Calculations on the (0001) surface of SnO2 (P3121) (10.6 Å film) with HSE06@PBE yield a theoretical direct band gap of 3.310 eV. Experimentally, bulk SnO2 (P42/mnm) has a band gap of 3.6 eV (bulk). Calculations on B3 MgSe(110) (8.4 Å film) with HSE06@PBE yield a theoretical direct band gap of 3.734 eV. In the lab, bulk MgSe (zinc blende, F-43m) shows a band gap of 4.05 eV (300 K). Calculations on Si₃As₃N (P6₃/m) with r2SCAN meta-GGA yield a theoretical direct band gap of 1.517 eV. With HSE06 hybrid DFT, we obtain for Sc₂In₃AlN₆(010) (C2/m) (9.6 Å film) a theoretical direct band gap of 1.249 eV. Calculations on the (010) surface of MgCdZnO3 (Cm) (6.6 Å film) with HSE06@PBE yield a theoretical direct band gap of 3.104 eV. With DFT-LDA, we obtain for a free-standing 2D crystal of In₂SeS (R3m) (2 layers) a theoretical direct band gap of 1.020 eV. Calculations on a free-standing 2D crystal of H₂CdO₂ (P3̄m1) (2 layers) with rev-vdW-DF2 yield a theoretical direct band gap of 1.927 eV. With r²SCAN+D3(BJ), we obtain for a sheet of Bi2OS2 (P4/nmm) (2 layers) a theoretical direct band gap of 0.929 eV. When Bi2OS2 (P4/nmm) is measured, the optical gap is 0.99 eV (from a Tauc plot that assumes a direct transition, at an unstated temperature, by diffuse reflectance, on a powder). Calculations on zinc-blende AlN(110) (6.2 Å film) with HSE06 hybrid DFT yield a theoretical direct band gap of 3.948 eV. In experiments on AlN (F-43m), the smallest direct gap is 5.93 eV (film, spectroscopic ellipsometry). With DFT (PBE), we obtain for SOD-MgO a theoretical direct band gap of 2.903 eV. Experimentally, MgO (Fm-3m) has a band gap of 7.8 eV. With HSE06@PBE, we obtain for a sheet of PbCdBr4 (P2/m) (1 layer) a theoretical direct band gap of 4.289 eV. Calculations on BaSnF4 (P4/nmm) with rSCAN yield a theoretical direct band gap of 3.920 eV. Calculations on SnSSe (C2/m) with LDA (VWN) yield a theoretical direct band gap of 0.888 eV. With HSE06@PBE, we obtain for the (010) surface of CsRbSiBrI5 (Imm2) (4.0 Å film) a theoretical direct band gap of 1.853 eV. With HSE06@PBE, we obtain for wurtzite AlP(112̄0) (5.8 Å film) a theoretical direct band gap of 2.284 eV. Measurements on bulk AlP (zincblende, F-43m) find a smallest direct gap of 3.62 eV (300 K, excitonic gap, photoluminescence). Calculations on Cs₃BrI₂(100) (Cmmm) (9.4 Å film) with PW91 yield a theoretical direct band gap of 3.245 eV.